First-principles data

Q: What does PBEsol+DMFT give for La₂Ni₂SiP in P6̄m2?
A: The calculated bandgap energy is 0.00 eV.

Task: estimate the DFT (LDA) result for Sc2In2AlN5 in R-3m (remark: doubtful: it includes the strain energy of another functional's geometry).
Answer: enthalpy of formation -1.18 eV atom⁻¹

Q: What does PBE0-1/3 give for manganese monotelluride (MnTe) in Cmc2₁ ([100] axis strained uniaxially by +2.4%)?
A: The net spin moment is 0.00 μ_B/atom.

Task: estimate the DFT (r2SCAN) result for C3S (Ca₃SiO₅) in P4̄3m (remark: without LO-TO splitting).
Answer: highest Γ-point phonon frequency 935 cm-1

Q: What does DFT (PBEsol) give for CdSnPAs in I2₁2₁2₁ (+2% (100) biaxial strain, out-of-plane dimension fixed)?
A: The E_strain is 8.252 meV per atom and the mean in-plane stress σ∥ (positive = tensile) is 2.388 GPa.

Task: estimate the DFT (r2SCAN) result for FeMnO₃ in R3̄.
Answer: lowest q = 0 optical phonon frequency ν_opt (minus sign if imaginary) 92.00 cm-1

Task: estimate the DD-RSH-CAM result for BaV₂PdO₈ in P3̄ (under biaxial strain of +1% in the (112̄0) plane).
Answer: calculated bandgap energy 4.45 eV

Q: What does PET-OMat-S (machine-learned potential) give for Hf₂MnPd in Fm3̄m?
A: The GH is 48.20 GPa, the aggregate Young's modulus Y (VRH) is 130.9 GPa, the single-crystal elastic constant C11 is 211.3 GPa, the single-crystal elastic constant C12 is 125.1 GPa, the single-crystal elastic constant C44 is 51.90 GPa and the ν (Hill average) is 0.358.

Task: estimate the DFT (PBEsol) result for ZrNi₆Al in P4/mmm (under biaxial strain of +3% in the (110) plane) (remark: without LO-TO splitting).
Answer: highest Γ-point phonon frequency 314 cm-1

Task: estimate the DFT (PBEsol) result for ZnTiO3 in P-1 (remark: without LO-TO splitting).
Answer: highest Γ-point phonon frequency 840 cm-1

Q: What does hybrid DFT (HSE06) give for Pd₂CuSn₂ in C2/m?
A: The N(E) within ~0.4 eV of EF is 0.235 states/eV per atom.

Q: What does DFT (r2SCAN) give for TiVB₄ in Immm?
A: The N(E) within ~0.2 eV of EF is 0.297 states/eV per atom, the direction-averaged Drude plasma frequency is 5.401 eV and the (ρλ)_avg over directions is 9.906 10⁻¹⁶ Ω m².

Q: What does DFT (PBEsol) give for orthorhombic tungsten diphosphide (under biaxial strain of +2% in the (100) plane)?
A: The N(E) within ~0.2 eV of EF is 0.181 states/eV per atom, the E_strain is 15.34 meV per atom and the mean in-plane stress σ∥ (positive = tensile) is 8.217 GPa.

Q: What does r2SCAN50 give for CsAlSeS in Ama2?
A: The calculated minimum vertical band gap is 6.446 eV.

Q: What does EAM (force field) give for Ti₂TaMo₃ in P3m1?
A: The bulk modulus K is 175 GPa.

Q: What does DFT (PBEsol) give for Mg6InAl in Amm2?
A: The enthalpy of formation is -0.02 eV atom⁻¹.

Experimentally, LiNbO3 (R3c) has an optical gap of 3.78 eV (ferroelectric, direct, optical absorption).
Task: estimate the DFT (r2SCAN) result for ferroelectric lithium metaniobate.
Answer: calculated bandgap energy 4.00 eV

Task: estimate the hybrid DFT (HSE06) result for RbCdSb in P6₃/mmc (fixed CsCdSb cell).
Answer: calculated minimum vertical band gap 0.483 eV

In the lab, unstrained MgSe (zinc blende, F-43m) shows a band gap of 4.05 eV (300 K).
Q: What does M06-2X give for wurtzite MgSe in P63mc (+0.75% biaxial strain in the (11-20) plane)?
A: The calculated minimum vertical band gap is 5.757 eV.

Task: estimate the HSE06+D3(BJ) result for CuSnS₃ in R3̄.
Answer: volume per atom 19.8 Å³/atom

Q: What does PET-OMAD-S+D3(BJ) (machine-learned potential) give for GeSnO4 in P21/c?
A: The volume per atom is 10.6 Å³/atom.

Q: What does DFT (PBEsol) give for Sc₃AlO in Pm3̄m?
A: The enthalpy of formation is -1.55 eV atom⁻¹.

Q: What does DFT (PBEsol) give for BaMgS₂ in Pmmn?
A: The static dielectric constant ε0 is 14.1.

In the lab, unstrained BaSiN2 (Cmce) shows an optical gap of 4.1 eV (roughly, at an unstated temperature).
Task: estimate the hybrid DFT (HSE06) result for BaSiN2 in I-42d (+1.6% biaxial strain in the (110) plane).
Answer: calculated bandgap energy 3.27 eV

Q: What does DFT (r2SCAN) give for ordered SiS₀.₅Te₁.₅ in Cm?
A: The me* is 0.54 m_e.

Task: estimate the MS2 result for Ti₂AlCu in P4/mmm (fixed Ti₂AlAg cell).
Answer: N(E) within ~0.2 eV of EF 0.632 states/eV per atom, mean Fermi velocity ⟨vF⟩ 3.883 10⁵ m/s, spin polarization near the Fermi level 14.15 % and largest local spin magnetic moment μ_spin 0.624 μB

Task: estimate the DFT (PBEsol) result for dimagnesium iron hexahydride (Mg₂FeH₆) in Fm3̄m (under 20 GPa) (remark: doubtful).
Answer: harmonic mean of the directional hole effective masses 7.285 m_e

Task: estimate the RPA@r2SCAN result for InAsS₄ in I4̄.
Answer: enthalpy of formation -0.42 eV atom⁻¹

Q: What does DFT (PBEsol) give for PtRh3 in Cmmm?
A: The N(E) within ~0.2 eV of EF is 1.495 states/eV per atom, the mean Fermi velocity ⟨vF⟩ is 4.097 10⁵ m/s, the GH is 152.5 GPa, the aggregate Young's modulus Y (VRH) is 390.4 GPa, the ν (Hill average) is 0.280 and the longitudinal sound velocity vl (polycrystalline) is 5.751 km/s.

When Si0.5Ge0.5 (alloy, amorphous) is measured, the optical gap is 1.43 eV (film, hydrogenated a-Si,Ge:H, about 50 at.% Ge, magnetron sputtered, Tauc plot).
Task: estimate the DFT (PBEsol) result for zinc-blende Si₀.₅Ge₀.₅ (under biaxial strain of +2.4% in the (110) plane).
Answer: calculated bandgap energy 0.28 eV

Task: estimate the GAM result for ordered HgSe₀.₆Te₀.₄ in C2/m.
Answer: N(E) within ~0.2 eV of EF 0.433 states/eV per atom

In experiments on CrB (Cmcm), the volume is 8.55 Å³/atom (diffraction).
Q: What does PET-OMat-S (machine-learned potential) give for orthorhombic chromium monoboride?
A: The volume per atom is 8.3 Å³/atom.